{"compound": "MnFe₃Ge₈", "space_group": "C222", "method": "PBEsol", "remark": "doubtful: it includes the strain energy of another functional's geometry", "formation energy [eV per atom]": -0.2}
{"compound": "PdAg₃Cu₂Sn₂", "space_group": "Pm", "method": "PBEsol", "formation energy [eV per atom]": -0.1}
{"compound": "Nb₃MoCN₃", "space_group": "Pmm2", "method": "r²SCAN", "formation energy [eV per atom]": -0.9}
{"compound": "VB2", "space_group": "P63/mmc", "method": "PW91", "remark": "doubtful: it includes the strain energy of another functional's geometry", "formation energy [eV per atom]": -0.6, "experimental value": "VB2 (hexagonal, P6/mmm): formation enthalpy -203.9 kJ/mol"}
{"compound": "Al₃P₂Sb", "space_group": "P3m1", "method": "PET-OMAD-S+D3(BJ) (machine-learned potential)", "formation energy [eV per atom]": -0.3}
{"compound": "TiVGe₂", "space_group": "Pmmm", "method": "PET-MAD-S 1.6 (machine-learned potential)", "formation energy [eV per atom]": -0.3}
{"compound": "In₃Ga₂As₂Sb₃", "space_group": "R3m", "method": "MS2", "remark": "doubtful: it includes the strain energy of another functional's geometry", "formation energy [eV per atom]": -0.1}
{"compound": "BaHf₃O₆", "space_group": "R32", "method": "PBEsol", "formation energy [eV per atom]": -3.0}
{"compound": "B₃NPAs", "space_group": "P3m1", "method": "TPSS", "remark": "doubtful: it includes the strain energy of another functional's geometry", "formation energy [eV per atom]": 0.0}
{"compound": "ZrSi₃O₈", "space_group": "P3", "method": "LDA", "remark": "doubtful: it includes the strain energy of another functional's geometry", "formation energy [eV per atom]": -3.1}
{"compound": "PdPtNi₂", "space_group": "Pmm2", "method": "SevenNet-0 (machine-learned potential)", "formation energy [eV per atom]": 0.0}
{"compound": "CsGaSeTe", "space_group": "Fmmm", "method": "PBE", "formation energy [eV per atom]": -0.8}
{"compound": "Mg₂SnTe₃", "space_group": "Immm", "method": "PBE", "formation energy [eV per atom]": -0.6}
{"compound": "2H-tantalum(IV) sulfide", "space_group": "P6₃/mmc", "method": "LDA", "remark": "doubtful: it includes the strain energy of another functional's geometry", "formation energy [eV per atom]": -1.2, "experimental value": "formation enthalpy -354 kJ/mol, or -1.223 eV/atom (powder, Kubaschewski's thermochemical tables)"}
{"compound": "K4NiPdAs4", "space_group": "C2/m", "method": "PET-OMat-S (machine-learned potential)", "formation energy [eV per atom]": -0.4}
{"compound": "HfPtS2Se2", "space_group": "P2/m", "method": "PBE+D3(BJ)", "formation energy [eV per atom]": -0.9}